Calculations on TiSi (space group F-43m) with DFT-PBEsol (remark: doubtful: the gap is so narrow that the bands may be crossed or inverted) yield a calculated band gap of 0.04 eV. When TiSi (Pnma) is measured, the band gap is 0 eV (metallic, no gap).

With DFT-PBE, we obtain for hexagonal La2SSe2 (space group No. 187) (-0.5% biaxial strain in the (10-10) plane) a calculated band gap of 1.29 eV.

With DFT-HSE06, we obtain for LaN (space group P63mc) (on the lattice of AcN) a calculated band gap of 2.22 eV.

With DFT-PBEsol, we obtain for RuV2NbO8 (space group Cmmm) a calculated band gap of 0.00 eV.

Calculations on HfZrO4 (space group I41/a) with DFT-PBE yield a calculated band gap of 4.36 eV.

Calculations on a 2D sheet of GeSb2S2Te2 (-1.6% biaxial strain in its plane) with HSE06@PBE yield a calculated band gap of 1.29 eV.

Calculations on rhombohedral HgMg6Te7 (space group No. 160) with DFT-PBE yield a calculated band gap of 0.81 eV.

Calculations on zinc-blende GaBi (space group F-43m) (+0.8% uniaxial strain along [001]) with DFT-PBEsol yield a calculated band gap of 0.00 eV.

With DFT-HSE06, we obtain for tetragonal Mg2SSe (space group No. 115) a calculated band gap of 3.85 eV.

With B3LYP, we obtain for monoclinic TiZr2HfO8 (space group No. 3) a calculated band gap of 4.78 eV.

Calculations on cubic MoLiCsSe4 (space group No. 216) with MS2 yield a calculated band gap of 1.29 eV.

With DFT-PBE, we obtain for orthorhombic Ti2SrCaO6 (space group No. 25) (+1.5% uniaxial strain along [100]) a calculated band gap of 2.04 eV.

With DFT-PBEsol, we obtain for orthorhombic In4PAs3 (space group No. 25) (+2.4% biaxial strain in the (001) plane, other dimensions held) a calculated band gap of 0.00 eV.

Calculations on GeSi3O8 (space group Pmmm) with DFT-PBE yield a calculated band gap of 3.71 eV.

Calculations on trigonal AlGaN2 (space group No. 156) with DFT (LDA) yield a calculated band gap of 2.98 eV.

With DFT-HSE06, we obtain for LaFeO3 (space group R3m) a calculated band gap of 3.55 eV.

Calculations on trigonal Zn3SiSe (space group No. 156) with DFT-r2SCAN yield a calculated band gap of 0.00 eV.

With PBE0, we obtain for cubic Mg4GeSiO8 (space group No. 216) (on the lattice of Mg4SnSiO8) a calculated band gap of 5.99 eV.

With PBEsol0, we obtain for hexagonal germanium dioxide (GeO2) (space group No. 180) (on the lattice of TiO2) a calculated band gap of 3.69 eV. In experiments on unstrained GeO2 (rutile, P42/mnm), the band gap is 4.68 eV.

Calculations on rhombohedral GaIn3N4 (space group No. 160) with DFT-r2SCAN (remark: doubtful: the gap is so narrow that the bands may be crossed or inverted) yield a calculated band gap of 0.14 eV.

With HSE06@PBE, we obtain for Rb3Ge3Br2ClI6 (space group Cm) (-0.75% biaxial strain in the (001) plane) a calculated band gap of 0.97 eV.

With DFT-r2SCAN, we obtain for cubic cesium hexafluoroaluminate a calculated band gap of 7.40 eV.

With DFT-PBE, we obtain for trigonal NbTi2N3 (space group No. 164) (+1.5% uniaxial strain along [0001], other dimensions held) a calculated band gap of 0.00 eV.

With revPBE, we obtain for rhombohedral TaScC2 (space group No. 166) a calculated band gap of 0.00 eV.

With DFT-PBEsol, we obtain for cubic MgHgPtGd (space group No. 216) (at 1.5 GPa) a calculated band gap of 0.00 eV.

Calculations on trigonal Mo2Se3Te (space group No. 156) (-3% biaxial strain in the (0001) plane) with DFT-HSE06 yield a calculated band gap of 1.07 eV. Measurements on Mo2Se3Te (alloy, P63/mmc) find an optical gap of 1.42 eV (1 layer, photoluminescence peak).

Calculations on cubic barium chloride (space group No. 225) (+1.5% uniaxial strain along [001], other dimensions held) with DFT (LDA) yield a calculated band gap of 5.28 eV.

Calculations on CsCdN3O6 (space group R3) with GW (G0W0@PBE) yield a calculated band gap of 5.07 eV.

Calculations on CsCl-type NiBe (+1.6% biaxial strain in the (001) plane, other dimensions held) with LAK yield a calculated band gap of 0.00 eV.

With r²SCAN+D3(BJ), we obtain for monoclinic GaInPAs (space group No. 6) (-1.2% biaxial strain in the (100) plane) a calculated band gap of 0.93 eV.

With HSE06@PBE, we obtain for HfGeZr2O8 (space group P1) (+1.5% uniaxial strain along [100]) a calculated band gap of 5.70 eV.

With HSE06@PBE, we obtain for monoclinic Zn5MgO6 (space group No. 8) a calculated band gap of 2.93 eV.